SevenNet-l3i5 (machine-learned potential) predicts that Sc<sub>4</sub>RhCo<sub>3</sub> [P4/mmm, No. 123] has a volume of 15.7 Å³/atom.
mBEEF predicts that K2NaFeBr6 [Fm-3m] (remark: not the ground state) has a volume of 31.3 Å³/atom.
rVV10 gives URh₂Pb₂ [I4/mmm, #139] a volume of 23.7 Å³/atom.
r²SCAN gives molybdenum phosphide [P6<sub>3</sub>/mmc, No. 194] (+1% biaxial strain in the (0001) plane) a volume of 14.7 Å³/atom. Experiment gives unstrained MoP (P-6m2) a volume of 14.35 Å³/atom (diffraction).
MACE-MPA-0 (machine-learned potential) gives rocksaline MgWN<sub>2</sub> a volume of 10.0 Å³/atom.
rMS-RPBEl gives TaAlGe [Cmcm] a volume of 16.2 Å³/atom.
SevenNet-0 (machine-learned potential) gives TiNiCuAl [P-3m1, No. 164] a volume of 13.8 Å³/atom.
Stillinger-Weber (force field) predicts that tiemannite (mercury selenide) has a volume of 28.1 Å³/atom. In experiments on it, the volume is 27.98 Å³/atom (diffraction).